DFT results

Formula	Symmetry	System	Functional	Remark	net spin moment [μB per atom]	expt.
RuTaZr2O8	Imm2	-	GGA-PBEsol	-	0.1	-
Fe (elemental iron)	-	(110)-cut slab, about 8 Å thick, with Co for the outermost Fe	GGA-PBE	-	2.2	-
Cu2NiCo	Pmm2	-	GGA-PBE	-	0.5	-
O3-type NaCrS2	R-3m	(11-20) surface, 7.1 Å film	r²SCAN	-	0.8	-
Heusler compound Ru2CrSi	-	-	GGA-PBE	not the ground state	0.5	-
SnFe3	P6_3/mmc	-	LDA	-	1.6	saturation moment per atom = 1.7 μB (single crystal, 2 K, SQUID magnetometry)
VZrS4	-	two-dimensional (2D) nanosheet	BLYP	-	0.2	-
(11-20)-oriented NbVN2 surface	P-6m2	5.7 Å film	GGA-PBEsol	-	0.1	-
FeTa2O6 (ferrous tantalate)	P4_2/mnm	(100) facet, 4.8 Å film	HSE06	-	0.4	-
V2Cl2FBr3	-	two-dimensional (2D) nanosheet	GGA-PBE	-	0.5	-
(110)-oriented Co3FeB2 surface	Fmm2	7.3 Å film	GGA-PBE	-	0.9	-
InCo4Fe3	Pmmm	-	GGA-PBE	-	1.8	-
CuGa2	-	(110)-cut slab, about 10 Å thick, with Co for the outermost Ga	LDA	-	0.4	-
(010)-oriented NiFe4 surface	Fmmm	5.9 Å film	GGA-PBEsol	-	2.2	-
MnCdSeTe	R3m	-	GGA-PBE	not the ground state	1.2	-
Hf2MoWFe8	P3m1	-	r²SCAN	-	1.4	-